At the PBE+U level, La₃NdCr₄O₁₂ in #6 shows a volume per atom of 12.2 Å³/atom.

At the LAK level, NaYbS₂ in #166 shows a volume per atom of 22.0 Å³/atom. In the lab, NaYbS2 (R-3m) shows a volume of 22.07 Å³/atom (diffraction).

At the PBEsol level, MnCoF₄ in #65 shows a volume per atom of 12.0 Å³/atom.

At the LDA level, Hg₂AsBr in #160 shows a volume per atom of 30.2 Å³/atom.

At the PET-OMAD-S (machine-learned potential) level, Hf₄ZrTa₅Si₆ in #143 shows a volume per atom of 16.9 Å³/atom.

At the PBE level, Co₃Ni₃Cd₂C₂ in #99 ((110) plane strained biaxially by +0.5%) shows a volume per atom of 11.4 Å³/atom.

At the PET-MAD-S 1.6 (machine-learned potential) level, Mg10Al3Sn in Cm shows a volume per atom of 21.6 Å³/atom.

At the PBE level, wurtzite GaN ((0001) plane strained biaxially by +1.2%) shows a volume per atom of 12.0 Å³/atom. As measured, unstrained GaN (P63mc) has a volume of 11.52 Å³/atom (diffraction).

According to PET-MAD-S 1.6 (machine-learned potential), ZrW₂ in #227 ((001) plane strained biaxially by +0.75%) has a volume per atom of 18.8 Å³/atom. Measurements on unstrained ZrW2 (Fd-3m) find a volume of 18.51 Å³/atom (diffraction).

At the MACE-MPA-0 (machine-learned potential) level, BaMnPBi in I4/mmm (-3% uniaxial strain along [001]) (remark: not the ground state) shows a volume per atom of 26.6 Å³/atom.

According to LDA, WRu₃O₈ in #47 ((001) plane strained biaxially by +0.5%) has a volume per atom of 10.4 Å³/atom.

According to GFN1-xTB (tight binding), NiSi2 in Fm-3m (-0.75% uniaxial strain along [110]) has a volume per atom of 15.0 Å³/atom. As measured, unstrained NiSi2 (Fm-3m) has a volume of 13.17 Å³/atom (diffraction).